Simulation summary

Calculations on trigonal ordered Si0.5Sn0.5 [P3m1] with PW91 yield a Voigt–Reuss–Hill shear modulus of 37.32 GPa, a Hill Young's modulus E_H of 91.67 GPa, an elastic modulus C11 of 111.6 GPa, an elastic modulus C12 of 32.63 GPa and an elastic modulus C13 of 24.95 GPa. Calculations on Pb2ZrTiO6 [P4/mmm] with DFT (PBE) yield an a-axis lattice constant of 4.101 Å, a c-axis lattice parameter of 8.115 Å, a crystal density of 7.903 g/cc and an average nearest-neighbor distance ⟨d_NN⟩ of 2.163 Å. Calculations on rhombohedral ordered In1.5Ga0.5O3 [R32] (ordered, space group R32, 38% unlike pairs) with r²SCAN+D4 (remark: doubtful: it includes the strain energy of another functional's geometry) yield a ΔE relative to the R3 configuration of 0.967 meV atom⁻¹. Calculations on orthorhombic TiMo2ReS8 [Imm2] ([100] axis strained uniaxially by +0.5%) with vdW-DF-C09 yield a mean atomic volume of 17 Å3/atom. Calculations on WSiC2 [P3m1] with DFT (PBE) (remark: doubtful: it includes the strain energy of another functional's geometry) yield a heat of formation of 0.2 eV atom⁻¹. Calculations on monoclinic YLuSi2O7 [C2] with DFT (PBE) yield a calculated band gap of 4.7 eV. Calculations on rhombohedral cadmium monoxide [R-3m] (using the MnO cell parameters) with DFT (PBEsol) yield a largest normal-mode wavenumber at the simulation cell's Brillouin-zone center of 579.6 cm⁻¹. With PBEsol+D3(BJ), we obtain for monoclinic ZnC2Se2 [Pc] (using the CdC2Se2 cell parameters) (remark: doubtful) a density of states N(E) averaged over approximately E_F ± 0.2 eV of 0.025 states/eV per atom. With PBE0@PBE, we obtain for GaAl3O6 [R-3] (+2% biaxial strain in the (0001) plane) a calculated smallest valence-to-conduction band gap at the same k-point of 6.489 eV. Experiment gives GaAl3O6 (alloy, R-3c) a band gap of 7.88 eV (film, XPS energy-loss onset). Calculations on SOD-magnesium monoxide (-2% biaxial strain parallel to (001)) with PBE0 yield a calculated band gap of 5.1 eV. Experimentally, unstrained MgO (phase not stated) has a band gap of 7.8 eV (bulk value, approximate). Calculations on a nanosheet of lead monoselenide with r2SCAN meta-GGA (remark: without LO-TO splitting) yield a highest Γ-point phonon frequency of 178 cm⁻¹. With DFT (PBEsol), we obtain for rhombohedral In6AlP4As3 [R3m] ([0001] axis strained uniaxially by -0.5%) a mean atomic volume of 26 Å3/atom. Calculations on trigonal NaTi2O3 [P-3m1] (ε = -3.6% along [11-20], all other strain components zero) with DFT (PBE) yield a density of states N(E) averaged over approximately E_F ± 0.2 eV of 0.318 states/eV per atom, an elastic strain energy of 13.21 meV atom⁻¹ and a σ (uniaxial, tension positive) of -11.27 GPa. Calculations on monoclinic LiNi2PbF9 [C2/c] with r2SCAN meta-GGA yield a maximum local spin moment of 1.750 μ_B. With WC, we obtain for hexagonal HfMoN2 [P-6] a heat of formation of -1.5 eV atom⁻¹. Calculations on hexagonal zirconium monosulfide [P63/mmc] with DFT (PBEsol) (remark: doubtful) yield an average Fermi velocity of 3.614 10⁵ m/s. With RPBE, we obtain for tetragonal KNaTa2S6 [P4/mmm] a lowest zone-center optical phonon frequency (negative if imaginary) of -64.35 cm⁻¹. With DFT (PBE), we obtain for monoclinic CdZn3S3Se [Cm] a transverse wave speed c_T in a polycrystalline solid of 2.405 km/s and a Debye temperature (elastic) of 284.2 K. With AM05, we obtain for trigonal MgZnPI [P3m1] (-0.8% biaxial strain parallel to (0001)) an elastic strain energy of 1.093 meV atom⁻¹ and an average in-plane stress (tensile positive) of -0.797 GPa. Calculations on wurtzite boron monophosphide [P63mc] with r2SCAN meta-GGA (remark: without LO-TO splitting) yield a highest Γ-point phonon frequency of 817 cm⁻¹. When BP (zinc blende, F-43m) is measured, the highest zone-centre phonon is 794 cm⁻¹ (300 K, Raman scattering). Calculations on VTaSi4 [C2/m] with AM05 (remark: doubtful: it includes the strain energy of another functional's geometry) yield a heat of formation of -0.5 eV atom⁻¹. With DFT (PBEsol), we obtain for trigonal SrCa2CO [P3m1] a density of states N(E) averaged over approximately E_F ± 0.2 eV of 0.925 states/eV per atom. With HSE06 hybrid DFT, we obtain for Mg3ZnO4 [Cmmm] a calculated smallest valence-to-conduction band gap at the same k-point of 5.011 eV. With DFT-LDA, we obtain for trigonal YScAlN3 [P3m1] (remark: doubtful: the gap is so narrow that the bands may be inverted) a hole effective mass m_h* harmonically averaged over directions of 0.425 mₑ. With HSE06@PBE, we obtain for orthorhombic NaIO2H2 [Cmcm] a calculated band gap of 3.5 eV. Calculations on tetragonal TiNbCr2C2 [P4mm] with SevenNet-0 (machine-learned potential) yield a lowest zone-center optical phonon frequency (negative if imaginary) of 123.8 cm⁻¹. With DFT (PBEsol), we obtain for trigonal Sn6Si5C [P3m1] an a-axis lattice constant of 4.066 Å, a c-axis lattice parameter of 20.86 Å, a crystal density of 4.807 g/cc and an average nearest-neighbor distance ⟨d_NN⟩ of 2.457 Å. Calculations on hexagonal LaH2F [P6/mmm] (ε = -3% along [11-20], all other strain components zero) with DFT (PBEsol) (remark: without LO-TO splitting) yield a highest Γ-point phonon frequency of 1193 cm⁻¹. Calculations on monoclinic TlZnVO4 [P21] with PBE+U yield a heat of formation of -2.0 eV atom⁻¹. Calculations on monoclinic ScGa2AlN4 [Cm] with MACE-MPA-0 (machine-learned potential) yield a largest normal-mode wavenumber at the simulation cell's Brillouin-zone center of 650.0 cm⁻¹ and a ΔE relative to the P4mm configuration of -12.09 meV atom⁻¹. With r2SCAN meta-GGA, we obtain for tetragonal Ba2AsTaO6 [P4/mmm] a density of states N(E) averaged over approximately E_F ± 0.2 eV of 0.049 states/eV per atom. Calculations on monoclinic Ge3Sc2Se3Te3 [C2/m] ([001] axis strained uniaxially by +0.8%) with PET-OMat-S (machine-learned potential) yield a mean atomic volume of 26 Å3/atom.